Crystal; Space group; System; Theory; Remark; Result; experimental value
FePtNi6; Fm-3m; -2% biaxial strain in the (111) plane; MACE-MPA-0 (machine-learned potential); -; volume 11.5 Å^3/atom; -
Y2HfGeO7; Cm, No. 8; pressure: 2.5 GPa; DFT (PBE); -; conduction-band effective mass 0.58 m_e; -
Ti2FeSeS2; C2, No. 5; -; DFT (PBEsol); -; magnetic moment 0.00 μ_B/atom; -
BiFeO3; R3m, No. 160; -; DFT (PBE); -; "lattice parameter a 5.667 Å; length of lattice vector c 7.179 Å; density 7.805 g/cm3; average nearest-neighbour interatomic distance 1.982 Å"; BiFeO3 (R3c): density = 8.4 g/cm³
Lu2Pd2Cd; P4/mbm; -; PET-OMat-S (machine-learned potential); -; volume 21.2 Å^3/atom; -
Ge3Sn; P-4m2; -2% biaxial strain in the (100) plane; MACE-MPA-0 (machine-learned potential); -; volume 25.5 Å^3/atom; -
BaAlSiH; P3m1, No. 156; biaxially strained by +1% in the (0001) plane, cell otherwise fixed; DFT (PBE); without LO-TO splitting; highest-frequency Γ mode without LO–TO splitting 1240 cm^-1; -
HfTi3O8; C222, No. 21; [100] axis strained uniaxially by +0.75%; DFT (PBEsol); -; conduction-band effective mass 0.65 m_e; -
4H-SiC; P63mc, No. 186; pressure: 2 GPa; DFT (PBEsol); -; "lowest zone-centre optic mode frequency (negative when imaginary) 188.5 cm^-1; mean clamped-ion dielectric constant 7.158"; SiC (4-layer polytype, P63mc) at ambient pressure: electronic permittivity = 6.78 (along c, fit to measured refractive indices)
CuPt-ordered GaAlAs2; R3m; -; revPBE; -; calculated band gap E_g 0.75 eV; -
Ge4N4OS; Cm; +1% uniaxial strain along [010]; DFT-LDA; -; volume 14.3 Å^3/atom; -
AlBN2; R3m; -; DFT (PBEsol); -; volume 8.2 Å^3/atom; -
CdMgSSe; P3m1, No. 156; biaxially strained by +1.5% in the (11-20) plane, cell otherwise fixed; B3LYP; -; calculated minimum vertical band gap 2.469 eV; -
CdZn3S2Te2; Amm2, No. 38; Imm2 ordering; PBE0@PBE; -; calculated band gap E_g 2.14 eV; -
Ba3ZrSn2O9; P-3m1; -; DFT (PBE); -; conduction-band effective mass 0.32 m_e; -
C; Fd-3m, No. 227; -; DFT-LDA; -; calculated band gap E_g 4.18 eV; band gap = 5.5 eV (diamond, 300 K)
VNbO4; Pmma, No. 51; spin-polarized, FM; r2SCAN+rVV10; -; magnetic moment 0.33 μ_B/atom; -
Co3Ge2; P-6m2, No. 187; [0001] axis strained uniaxially by -0.75%; CHGNet 0.3.0 (machine-learned potential); -; volume 12.9 Å^3/atom; -
SbI3; -; atomically thin sheet, biaxial in-plane strain ε = -1.6%; DFT (r2SCAN); -; lowest zone-centre optic mode frequency (negative when imaginary) 31.32 cm^-1; -
TiNbN2; P4/mmm, No. 123; -; optB88-vdW; -; calculated band gap E_g 0.00 eV; -
LuGaO3; P63/mmc; -; RPBE; -; conduction-band effective mass 0.33 m_e; -
KGdCr2O6; P4/mmm, No. 123; -1.5% (001) biaxial strain; DFT (PBE); -; volume 10.9 Å^3/atom; -
Bi4As; I4/mmm, No. 139; -; DFT (PBE); -; volume 29.4 Å^3/atom; -
CoFe; Cmmm, No. 65; -; DFT-LDA; doubtful: it includes the strain energy of another functional's geometry; E_f 0.05 eV per atom; -